First-principles data

| Formula | Symmetry | Case | Theory | Result | experiment |
|---|---|---|---|---|---|
| monoclinic sodium nickel oxide | - | -1.2% biaxial strain in the (001) plane | SevenNet-l3i5 (machine-learned potential) | V/N 10 Å³ per atom | unstrained NaNiO2 (C2/m): volume 9.98 Å³/atom (diffraction) |
| Fe2CoNi | P4/mmm | +1% biaxial strain in the (001) plane, other dimensions held | PET-OMat-S (machine-learned potential) | E(ε) − E(0) 1.421 meV atom⁻¹; average in-plane normal stress (+ tensile, − compressive) 1.390 GPa | - |
| MoSeTe | P-6m2 | -4.5% biaxial strain in the (0001) plane, other dimensions held | rVV10 | calculated minimum vertical band gap 0.724 eV | - |
| HfMoCN | R3m | - | BLYP | density of electronic states g(E) within roughly 0.2 eV on either side of the Fermi level 0.434 states/eV per atom; Fermi velocity averaged over the Fermi surface 4.722 10⁵ m/s | - |
| InAuSb2 | P3m1 | - | DFT-PBE | second-order elastic constant C13 40.83 GPa; second-order elastic constant C33 75.44 GPa; second-order elastic constant C44 7.22 GPa; νH 0.448; vL (polycrystal) 2.645 km s⁻¹; polycrystalline transverse sound velocity 0.809 km s⁻¹ | - |
| W4S3Te5 | P3m1 | - | DFT-HSE06 | calculated minimum vertical band gap 0.730 eV | - |
| Cd2HgS2Se | P3m1 | +1.6% biaxial strain in the (0001) plane | DFT-r2SCAN | wavenumber of the lowest-lying optical phonon at the Brillouin zone centre (negative if imaginary) 23.71 cm⁻¹ | - |
| CoFe | P4/mmm | on the lattice of CoPt | DFT-r2SCAN | calculated energy gap 0.0 eV | unstrained CoFe (phase not stated): band gap 0 eV (metallic, no gap) |